Computed values

formula, space group, system, theory, remark, result, experiment
Al₅InP₃Sb₃, #156, "+1.6% biaxial strain parallel to (0001), zero out-of-plane strain", HSE06 hybrid DFT, -, calculated energy band gap 0.2 eV, -
CoNi5, C2/m, +1% biaxial strain in the (001) plane, DFT (PBEsol), -, net spin moment 0.8 μB per atom, -
NiPd₄Rh, #38, -, PET-OMat-S (machine-learned potential), -, V/N 15 Å^3/atom, -
BaCrLi₂O₄, #121, -, HSE06 hybrid DFT, -, V/N 13 Å^3/atom, -
NiOs₂PdSn₄Ta₄, #82, "+3% biaxial strain parallel to (001), zero out-of-plane strain", HSE06 hybrid DFT, -, CBM effective mass 0.71 m₀, -
As₂LaMg₂, #164, -, DFT (PBEsol), -, V/N 24 Å^3/atom, -
Al₂As₅BGa₂, #1, ordered P1 structure with 63% unlike-atom pairs, r2SCAN meta-GGA, -, "mh* (harmonic average over directions) 0.196 m₀; E − E(Cm order, 58% unlike pairs) 0.050 meV per atom", -
Cr₃Mg₄Mn₄Mo₄W, #215, -, AM05, doubtful, net spin moment 0.7 μB per atom, -
magnesium metagermanate, #11, "ε = +3% along [010], all other strain components zero", LMBJ, -, CBM effective mass 0.52 m₀, -
Cu₂GdO₈Y₃, #38, uniaxially strained by +2% along [010], DFT (PBEsol), -, V/N 12 Å^3/atom, -
In₃Pd₄, #148, "ε = +2.25% along [11̄00], all other strain components zero", r2SCAN meta-GGA, -, "DOS near EF (about ±0.4 eV) 0.347 states/eV per atom; E_strain 4.417 meV per atom; uniaxial stress (+ tensile, − compressive) 3.409 GPa", -
AlCu₆Pt, #187, -, DFT (PBEsol), -, V/N 12 Å^3/atom, -
C₁₂H₁₀Cl₂HgN₂O₄, #2, -3% equibiaxial strain in (001), HSE06+D3, -, longest Hg bond length in the first coordination shell 2.926 Å, -
HgP₂Rb₄, #166, -, PET-OMAD-S (machine-learned potential), -, elastic stiffness coefficient c44 4.22 GPa; Poisson's ratio (Hill) 0.312; polycrystalline longitudinal sound velocity 2.581 km/s; aggregate shear-wave velocity VS 1.349 km/s; θD^el 132.8 K, -
Ba2FePtO6, Fm-3m, +0.8% biaxial strain in the (110) plane, r2SCAN meta-GGA, -, ρ_calc 7.834 g/cm³; average nearest-neighbor distance ⟨dNN⟩ 2.177 Å; shortest center-to-vertex distance in the O coordination polyhedron 2.012 Å; longest O bond length in the first coordination shell 2.040 Å; strain perpendicular to the (110) plane -0.587 %, -
iron trigallide, #136, uniaxially strained by +1.5% along [100], DFT (PBEsol), -, CBM effective mass 0.92 m₀, -
Mo₂Nb₂TaW₆, #8, -3% equibiaxial strain in (100), r2SCAN meta-GGA, -, V/N 16 Å^3/atom, -
BiCsSSe, #160, -, DFT (PBEsol), without LO-TO splitting, highest optical phonon frequency at Γ 219 cm-1, -
MoSe2, P-6m2, at 0.5 GPa, r2SCAN+D3(BJ), -, mh* (harmonic average over directions) 1.188 m₀; median energy of optical excitations 3.881 eV, "MoSe2 (P63/mmc): hole mass 0.6 m_e (monolayer, 80 K, micro-ARPES)"
CZTS, #31, at 4 gigapascals, r2SCAN meta-GGA, -, V/N 19 Å^3/atom, "Cu2ZnSnS4 (I-4) at ambient pressure: volume 20.02 Å³/atom (293 K, diffraction)"
AlNbO₆Pb₂, #225, -, optB88-vdW, -, formation enthalpy -2.6 eV atom⁻¹, -
PRbZn, #187, -, r2SCAN meta-GGA, -, mh* (harmonic average over directions) 0.258 m₀; polycrystalline shear modulus in the Voigt-Reuss-Hill approximation 27.65 GPa; Hill Young's modulus EH 67.38 GPa; elastic stiffness coefficient c11 112.1 GPa; elastic stiffness coefficient c12 30.78 GPa, -
NiTa₇, #139, at 1.5 gigapascals, PET-MAD-S 1.6 (machine-learned potential), -, V/N 17 Å^3/atom, -
lutetium sulfide, #62, uniaxially strained by +2% along [001], PET-OMat-S (machine-learned potential), -, V/N 21 Å^3/atom, -